Calculated properties

PBE+D3(BJ) predicts that a 2D sheet of InGaSSe (space group Cm, monoclinic) (thickness of 2 layers) has a cleaving energy of 0.31 J m-2.
DFT-PBE predicts that a neutral Ge monovacancy (site 2 of 5) in SiGe₅N₈ (space group Pm, monoclinic) (28-atom supercell, referenced to the pure elements) has an energy of formation of 8.69 eV.
DFT-PBE predicts that ZrSc₂Ru₃P₃ (space group Amm2, orthorhombic) has an E_f of -1.16 eV atom⁻¹.
DFT (r2SCAN) gives a neutral Se vacancy (site 2 of 2) in Mo2S2SeTe (space group P3m1) (36-atom cell) (remark: doubtful) a total spin moment ms of the cell of 0.118 Bohr magnetons and a maximum local spin moment of 0.035 Bohr magnetons.
HSE06@PBE predicts that InGaAu₂S₆ (space group P1, triclinic) has a computed bandgap energy of 2.06 eV.
DFT-PBEsol gives CdZnSe₂(010) (space group Cm, monoclinic) (10.3 Å slab) a VBM depth below vacuum of 5.72 eV.
PET-OMAD-S (machine-learned potential) predicts that Ba₂InBi (space group Amm2, orthorhombic) has a lowest zone-center optical phonon frequency (negative if imaginary) of 49.64 cm-1.
HSE06@PBE predicts that SrCd₂As₂(10-11) (space group P-3m1, trigonal) (10.2 Å slab) has a computed lowest direct band-gap energy E_dir of 1.253 eV.
DFT (LDA) predicts that Al-site Cd in ScAlSe₃ (space group P3m1, trigonal) (1 in every 7 substituted) (remark: doubtful: it includes the strain energy of another functional's geometry) has a ΔE_sub of 1.02 eV.
DFT-PBEsol predicts that the (110) surface of BSb (space group F-43m) (7.4 Å film) has a VBM depth below vacuum of 4.75 eV.
PBE0 gives RuGe (space group Pm-3m, cubic) a computed E_gap (HOMO-LUMO) of 0.000 eV.
optB88-vdW predicts that ZnSiSb₂(11-20) (space group R3m, rhombohedral) (10.7 Å slab) (remark: doubtful) has a WF of 4.71 eV.
DFT-PBEsol gives ZrTiNbN₃(010) (space group Imm2, orthorhombic) (8.9 Å slab) a density of states within about 0.2 eV of the Fermi energy of 0.499 states/eV per atom.
DFT-PBE gives a neutral O vacancy (3-fold site) in monoclinic HfO2 (space group P21/c) (24-atom cell, Hf-rich) an energy of formation of 1.15 eV.
PBE+D3(BJ) gives a 2D sheet of Janus PtSSe (thickness of 3 layers) (remark: doubtful) a density of states within about 0.2 eV of the Fermi energy of 0.154 states/eV per atom.
DFT (LDA) gives HfWCN(11-20) (space group P3m1, trigonal) (8.9 Å slab) a density of states within about 0.2 eV of the Fermi energy of 0.555 states/eV per atom.
PBE+D3(BJ) predicts that a sheet of NbWTe4 (space group Cm) (2 layers) has a mean nearest-neighbour distance of 2.733 Å, a separation of the outermost nuclei along the surface normal of 10.57 Å and an avg. interlayer spacing of 6.732 Å.
DFT-PBE gives neutral N at an interstitial site in ZrSi₂ (space group Fddd, orthorhombic) (cell size N_atoms = 36) a maximum host-atom displacement Δr_max of 0.277 Å.
DFT-PBE predicts that a neutral Ge-on-Si antisite in SnSiGe₂ (space group R3m, rhombohedral) (cell size N_atoms = 28) has an average outward displacement of the defect's nearest neighbors of 0.054 Å and a maximum host-atom displacement Δr_max of 0.054 Å.
DFT-PBEsol gives γ-MoC(11-20) (space group P-6m2, hexagonal) (5.8 Å slab) a density of states within about 0.2 eV of the Fermi energy of 0.564 states/eV per atom.
DFT-PBEsol gives InGaZnO₄(11-20) (space group R3m, rhombohedral) (6.6 Å slab) a computed bandgap energy of 1.64 eV. Experimentally, bulk InGaZnO4 (R-3m) has a band gap of 3.27 eV (powder, optical gap).
DFT-PBEsol predicts that rock-salt InN(001) (space group Fm-3m, cubic) (11.6 Å slab) has a density of states within about 0.2 eV of the Fermi energy of 0.156 states/eV per atom.
PET-MAD-S 1.6 (machine-learned potential) predicts that a sheet of monoclinic GaTe (space group C2/m) (1 layer) (remark: doubtful: it includes the strain energy of another functional's geometry) has an E_f of -0.44 eV atom⁻¹.
DFT (r2SCAN) predicts that a neutral Mo vacancy in TaW6Mo (space group R-3m) (32-atom cell) has a density of states within about 0.4 eV of the Fermi energy of 0.470 states/eV per atom.